Computed values

| crystal | symmetry | case | functional | remark | result | measured |
|---|---|---|---|---|---|---|
| Pd8Si2S | P-1 | neutral Pd-on-Si antisite, 33-atom cell | DFT (r2SCAN) | - | average outward breathing displacement of the defect's nearest neighbours 0.184 Å; largest displacement of a host atom 0.825 Å | - |
| aluminum arsenate | Cmmm, orthorhombic | - | DFT-PBEsol | - | K$_{0}$ 221 GPa | AlAsO4 (low-quartz type, P3121): bulk modulus = 36 GPa (single crystal, single-crystal X-ray diffraction in diamond-anvil cell) |
| LaIr$_{2}$Al$_{2}$(100) surface | P4/nmm, tetragonal | slab thickness = 8.5 Å | MS-B86bl | - | calculated E$_{g}$ 0.00 eV | - |
| Ba$_{2}$UCoO$_{6}$ | Fm-3m, cubic | - | DFT-PBEsol | - | isotropic shear modulus μ (Hill approximation) 52.29 GPa; Hill-averaged Young's modulus 138.4 GPa; C$_{11}$ 196.1 GPa; C$_{12}$ 97.66 GPa; C$_{44}$ 54.47 GPa; largest local spin magnetic moment μ$_{spin}$ 2.407 Bohr magnetons | - |
| LaZnSi(11-20) surface | P-6m2, hexagonal | slab thickness = 23.0 Å | r2SCAN+SOC | - | calculated E$_{g}$ 0.00 eV | - |
| Y$_{3}$CuO$_{6}$ | P-1, triclinic | - | DFT (r2SCAN) | - | conduction-band effective mass 2.02 m_e | - |
| zinc-blende indium antimonide | F-43m, cubic | titanium at the indium position (Ti$_{In}$), 1-in-16 replacement | MACE-MPA-0 (machine-learned potential) | - | ΔE$_{sub}$ 0.79 eV | - |
| chalcopyrite copper aluminum disulfide | I-42d, tetragonal | titanium at the aluminum position (Ti$_{Al}$), 1-in-8 replacement | PBEsol+DMFT | - | largest lasting magnetic moment of any d shell in the paramagnetic regime 1.018 Bohr magnetons; largest instantaneous d-shell moment m$_{inst}$ 1.545 Bohr magnetons | - |
| Mg$_{3}$La$_{4}$Sc | - | (110)-cut slab, ~11 Å thick, outermost La replaced by Y | DFT-PBEsol | - | calculated E$_{g}$ 0.00 eV | - |
| In$_{5}$Ga$_{2}$As$_{7}$ | R3m, rhombohedral | neutral vacancy on the arsenic sublattice (V$_{As}$) (site 3 of 7), 42 atoms/cell | r2SCAN+D3(BJ)-ATM | doubtful: the moment doesn't fit the electron count, so bands are partly filled on this k-mesh | total spin moment per cell 0.556 Bohr magnetons; largest local spin magnetic moment μ$_{spin}$ 0.060 Bohr magnetons | - |
| MnSiGe | Fmm2, orthorhombic | - | PBEsol+SOC | - | mean density of states in a window of roughly ±0.4 eV centred on E$_{F}$ 0.376 states/eV per atom; largest local spin magnetic moment μ$_{spin}$ 1.074 Bohr magnetons; maximum on-site orbital magnetic moment (absolute value) 0.003 Bohr magnetons | - |
| PtCu$_{6}$ | I4/mmm, tetragonal | neutral vacancy on the copper sublattice (V$_{Cu}$) (site 3 of 3), 35 atoms/cell | hybrid DFT (HSE06) | - | mean density of states in a window of roughly ±0.4 eV centred on E$_{F}$ 0.257 states/eV per atom | - |
| CdHg$_{5}$S$_{3}$Se$_{3}$ | Cm, monoclinic | - | DFT (r2SCAN) | - | mixing energy relative to Hg$_{2}$SSe and Cd$_{2}$SSe in the R3m structure 5.249 meV atom⁻¹ | - |
| RuPtZnAl(110) surface | F-43m, cubic | slab thickness = 17.0 Å | hybrid DFT (HSE06) | doubtful: it includes the strain energy of another functional's geometry | surface energy per unit area 2.14 J/m² | - |
| ScNi2 | Fd-3m | Nb substituting for Sc, 1 in 8 | LAK | - | mean density of states in a window of roughly ±0.4 eV centred on E$_{F}$ 0.798 states/eV per atom | - |
| Ru$_{2}$RhCo$_{3}$ | P3m1, trigonal | - | DFT (r2SCAN) | - | magnetic moment 0.90 μB/atom | - |
| K$_{2}$HfH$_{6}$(10-10) surface | P-62m, hexagonal | slab thickness = 5.4 Å | hybrid DFT (HSE06) | - | separation of the film's two opposite outermost atomic planes 3.443 Å; minimum atomic pair distance r$_{min}$ 1.950 Å | - |
| NiCu$_{8}$ | I4/mmm, tetragonal | manganese at the copper position (Mn$_{Cu}$) (next to 10 Cu and 2 Ni), 1-in-24 replacement | DFT-PBEsol | - | ΔE$_{sub}$ 0.34 eV | - |
| LaRuFeSi2 | I-4m2 | (100) surface, 8.2 Å film | DFT (r2SCAN) | doubtful | surface energy per unit area 1.77 J/m² | - |
| La$_{6}$AlTe$_{2}$(10-10) surface | P-62m, hexagonal | slab thickness = 14.9 Å | DFT (r2SCAN) | - | calculated E$_{g}$ 0.00 eV | - |
| LaY$_{2}$ScP$_{4}$ | P2/m, monoclinic | silicon at the phosphorus position (Si$_{P}$) (next to 1 La, 2 Sc and 3 Y), 1-in-16 replacement | BLYP | doubtful: it includes the strain energy of another functional's geometry | ΔE$_{sub}$ 2.49 eV | - |
| Ba$_{2}$Zn$_{2}$O$_{2}$SeTe(11-20) surface | P3m1, trigonal | slab thickness = 6.3 Å | hybrid DFT (HSE06) | - | surface energy per unit area 0.41 J/m² | - |
| Ga$_{3}$NAsSb(010) surface | Imm2, orthorhombic | slab thickness = 3.9 Å | DFT (r2SCAN) | - | average nearest-neighbor distance 2.165 Å; separation of the film's two opposite outermost atomic planes 4.696 Å; minimum atomic pair distance r$_{min}$ 1.830 Å | - |
| Zr$_{3}$Pt$_{2}$PdZn$_{3}$ | P31m, trigonal | mercury at the zinc position (Hg$_{Zn}$), 1-in-9 replacement | hybrid DFT (HSE06) | - | mean density of states in a window of roughly ±0.4 eV centred on E$_{F}$ 0.499 states/eV per atom | - |